## Ta3N5 [Cmcm], -1.2% biaxial strain in the (001) plane
LDA results
electron effective mass: 0.36 m_e

## SnSeS [P1], -0.5% biaxial strain in the (001) plane
r2SCAN+D3(BJ) results
remark: doubtful
electron effective mass: 0.34 m_e

## Ga3AlIn2N6 [P31m], uniaxial strain ∥ [1-100]: -3%
PW91 results
electron effective mass: 0.15 m_e

## ScBi2GaO6 [R-3]
mBJ results
electron effective mass: 0.57 m_e

## chalcopyrite-type ZnGeP2, uniaxial strain ∥ [001]: +1.5%
PBEsol results
electron effective mass: 0.34 m_e

## alpha-Ga2O3 [R-3c]
PBE results
electron effective mass: 0.21 m_e
measured: Ga2O3 (alpha (corundum, rhombohedral), R-3c): electron mass 0.297 m_e (film, in the basal plane, infrared ellipsometry)

## matlockite (PbFCl) [P4/nmm], at 4 GPa
PBEsol results
electron effective mass: 0.39 m_e

## Zn3SeTe2 [P3m1], biaxially strained by -2% in the (0001) plane
r2SCAN results
electron effective mass: 0.14 m_e

## CdZnAl4O8 [F-43m]
PBEsol results
electron effective mass: 0.32 m_e

## InGaAl2O6 [Cm], biaxially strained by -0.75% in the (010) plane
LDA results
electron effective mass: 0.31 m_e

## Sn3S2Se4 [R3]
RPBE+D3(BJ) results
electron effective mass: 0.30 m_e

## ScInGa2O6 [R3], uniaxial strain ∥ [1-100]: -2.4%
PBE results
electron effective mass: 0.31 m_e

## Sn3Ge3N8 [R3]
vdW-DF-C09 results
electron effective mass: 0.20 m_e

## GeHfO4 [Cmmm]
PBEsol results
electron effective mass: 0.33 m_e

## Sn4Se5S3 [P3m1]
optB88-vdW results
electron effective mass: 0.30 m_e

## HfSnGe2O8 [Cmm2]
PBEsol results
electron effective mass: 0.27 m_e